Simulation summary

With PBEsol, we obtain for wurtzite ZnS (P63mc) (remark: doubtful) a formation enthalpy of -0.81 eV/atom. Experiment gives ZnS (F-43m) a formation enthalpy of -206.1 kJ/mol.
With PBE, we obtain for AlBN2 (P-4m2) (ε_biax = -2% in the (100) plane) (remark: doubtful) a directional harmonic mean hole mass ⟨1/m_h*⟩⁻¹ of 0.751 mₑ.
With MACE-MPA-0 (machine-learned potential), we obtain for hexagonal InGaO3 (P63/mmc) a formation enthalpy of -1.88 eV/atom.
With revPBE+D3(BJ), we obtain for In2GaAlS6 (P-6m2) (at a pressure of 3 GPa) an effective mass of electrons of 0.12 mₑ.
With WC, we obtain for CdZnO2 (Cm) (remark: doubtful: the gap is so narrow that the bands may be crossed or inverted) a computed minimum direct band gap of 0.066 eV.
With EAM (force field), we obtain for TiTaMo2 (Imm2) a G_VRH of 84.37 GPa, a polycrystalline Young's modulus (Hill) of 220.7 GPa, a Poisson's ratio ν_H in the Hill approximation of 0.308, a polycrystalline longitudinal sound velocity of 5.369 km/s, a polycrystalline transverse sound velocity of 2.830 km/s and a Debye temperature from elastic constants of 369.4 K.
With WC, we obtain for Cs2TiF6 (P-3m1) (ε_biax = +0.75% in the (0001) plane) an atomic volume of 18.1 A^3/atom. In experiments on unstrained Cs2TiF6 (P-3m1), the volume is 18.59 Å³/atom (295 K, diffraction).
Calculations on AgGaO2 (P4/mmm) with rev-vdW-DF2 yield a formation enthalpy of -0.82 eV/atom.